* Y2ScAlO6 [R-3], (11-20) surface, 5.5 Å film: DFT-PBEsol computed energy band gap 3.7 eV
* HfSnO4 [Cmmm], neutral missing O atom (next to 2 Hf and 1 Sn), under -0.75% of biaxial strain in the (001) plane ({001} on the underlying tetragonal axes), 24-atom cell: HSE06@PBE computed largest energy gap near the Fermi level 3.467 eV, computed gap between the highest occupied and lowest unoccupied levels 3.467 eV
* IrPtSi2 [Pmn21], (100) surface, 7.1 Å film: DFT-PBEsol electron work function 5.0 eV
* ScHgGaO4 [R3m]: DFT-PBEsol (remark: doubtful) one-third of the trace of the high-frequency dielectric tensor 5.844, long-wavelength refractive index n_∞ averaged over polarisation directions 2.417
* CoNiAsI [P3m1], two-dimensional crystal, 1 layer: rev-vdW-DF2 N(E) within ~0.2 eV of E_F 0.875 states/eV per atom
* Sn2AuAg4In5 [Cm]: DFT-PBE (remark: doubtful: the cell and its end members may not have kept one structure) energy relative to the composition-weighted average of Au3Ag4In5 and Sn3Ag4In5 in their Cm forms 22.25 meV per atom
* Ti [P6/mmm]: DFT-PBE a-axis lattice constant 4.581 Å, cell parameter along the c axis 2.832 Å, calculated density 4.633 g/cm^3, mean nearest-neighbour distance 2.707 Å, minimum atomic pair distance r_min 2.645 Å [experiment: a = 4.627, c = 2.83 Å (polycrystal, X-ray diffraction); Ti (hexagonal, P63/mmc): density = 4.54 g/cm³]
* Cu3Ni (111) surface [Pm-3m], 8.2 Å film: DFT-PBEsol N(E) within ~0.2 eV of E_F 0.503 states/eV per atom
* Heusler MnNi2Sb (110) surface [Fm-3m], 8.3 Å film: PET-OMat-S (machine-learned potential) surface energy σ 0.9 J/m²
* Ti2TaVO8 [P1]: r2SCAN+D3(BJ)-ATM magnetic moment 0.2 μB/atom
* theta-TaN (11-20) surface [P-6m2], 8.9 Å film: rev-vdW-DF2 (remark: doubtful: it includes the strain energy of another functional's geometry) surface energy σ 3.5 J/m²
* PdNiAg2 (110) surface [Pmmm], 6.9 Å film: DFT-PBE magnetic moment 0.2 μB/atom
* Hf2SiGeO8 [Immm]: DFT-PBEsol (remark: doubtful: it includes the strain energy of another functional's geometry) energy relative to the composition-weighted average of HfSiO4 and HfGeO4 in their Cmmm forms 0.095 meV per atom
* IrPtGeSi [Pm]: DFT-PBE formation energy -0.6 eV atom⁻¹
* TiSi (010) surface [Cmmm], 6.3 Å film: DFT (LDA) (remark: doubtful: it includes the strain energy of another functional's geometry) surface energy σ 1.4 J/m²
* SnPtS2Se2 [P3m1], substitutional N on the S site (next to 3 Pt), 1 in 8: revTPSS (remark: doubtful: it includes the strain energy of another functional's geometry) substitution energy E_sub 3.4 eV